First-principles data

crystal; symmetry; case; functional; remark; result; observed
paraguanajuatite (bismuth selenide); -; -; DFT-PBE; -; "longitudinal sound speed cl 1.77 km s⁻¹; vT 1.06 km s⁻¹; Debye temperature 69.3 K"; Debye temperature 180 K
CoP; Pnma; -; rVV10; -; enthalpy of formation -0.48 eV atom⁻¹; formation enthalpy -35 kcal/mol (298 K)
MnGeO3; Pbca; -; vdW-DF2; in its own antiferromagnetic order; magnetic moment 0.00 μB/atom; -
perovskite gadolinium manganite; -; -; LAK; -; volume per atom 12.0 A^3/atom; volume 11.59 Å³/atom (diffraction)
Lu5Ge3; P63/mcm, #193; -; rVV10; -; enthalpy of formation -0.71 eV atom⁻¹; formation enthalpy -745 kJ/mol, or -0.965 eV per atom (give or take 0.023, at 298 K)
CsSbS2; P21/c; on the r2SCAN+rVV10 structure; evGW0; -; calculated bandgap 3.31 eV; -
AgZr2; I4/mmm, #139; -; vdW-DF3-opt2; -; volume per atom 20.9 A^3/atom; volume 21.08 Å³/atom (diffraction)
Ag2WO4 (silver tungstate); Pnn2, #34; -; HSEsol; without LO-TO splitting; top zone-centre optical mode 938 cm^-1; Ag2WO4 (Fd-3m): highest zone-centre phonon 912 cm⁻¹ (powder, micro-Raman)
layered lithium cobalt oxide; R-3m, #166; -; PBE+D3; -; NAC-corrected ω_max at Γ 629 cm^-1; -
CdCl2-type nickel chloride; -; -; PBE0; -; Ni spin magnetic moment ms 1.68 μB; ordered moment 2.11 μB (for Ni)
β-NaFeO2-type lithium thioindate; -; -; r2SCANh; -; enthalpy of formation -1.16 eV atom⁻¹; -
Ca4GdO(BO3)3 (GdCOB); Cm, #8; -; rev-vdW-DF2; -; magnetic moment 0.39 μB/atom; -
monoclinic chromium(III) chloride; -; at the r2SCAN+U+rVV10 geometry; G₀W₀@r2SCAN; -; calculated bandgap 4.11 eV; optical gap 3.1 eV (monoclinic layered, optical transmission)
wurtzite copper hydride; -; -; HSEsol; -; K0 117 GPa; bulk modulus 72.5 GPa (298 K, DAC XRD compression)
Al2NiY; Cmcm, #63; -; DFT-PBEsol; -; "unit-cell edge length a 4.019 angstrom; unit-cell parameter b 10.144 angstrom; c 6.809 angstrom"; -
RbAuCl4 (rubidium tetrachloroaurate); C2/c, #15; -; B3LYP; -; enthalpy of formation -1.05 eV atom⁻¹; formation enthalpy -614 kJ/mol (isoperibol solution calorimetry)
alpha-bismuth triborate; C2, #5; -; hybrid DFT (HSE06); -; static dielectric constant κ 7.9; static permittivity 13.8 (α, single crystal, 298 K, eps33 component, constant stress, impedance method)
In3Ce; Pm-3m, #221; -; hybrid DFT (HSE06); -; volume per atom 26.4 A^3/atom; volume 25.80 Å³/atom (diffraction)
Rb2CuCl4 (rubidium tetrachlorocuprate); Cmce, #64; -; vdW-DF2; -; "elastic constant C33 27.3 GPa; elastic constant C44 12.1 GPa; elastic constant C66 4.4 GPa"; -
CuBa2TeO6; C2/m, #12; -; DFT (LDA); -; Cu spin magnetic moment ms 0.49 μB; -
calcium ferrite-type strontium indate; -; -; r2SCANh; -; calculated bandgap 3.44 eV; band gap 3.6 eV (tunnel structure)
SnSr2Se5; P21212, #18; -; optB86b-vdW; -; "unit-cell edge length a 12.134 angstrom; unit-cell parameter b 16.524 angstrom; c 8.582 angstrom"; a = 12.028, b = 16.541, c = 8.611 Å (293 K, diffraction, on the paper's own axes)
Rb2ZrF6 (rubidium hexafluorozirconate); P-3m1, #164; -; r2SCAN+D4; -; NAC-corrected ω_max at Γ 585 cm^-1; -
rutile germanium dioxide; P42/mnm, #136; -; vdW-DF-cx; -; "elastic constant C33 530 GPa; elastic constant C44 142 GPa; elastic constant C66 244 GPa"; C33 599.4 GPa (single crystal, ultrasonics), C44 161.5 GPa (rutile structure, 298 K), C66 258.4 GPa (single crystal, ultrasonics)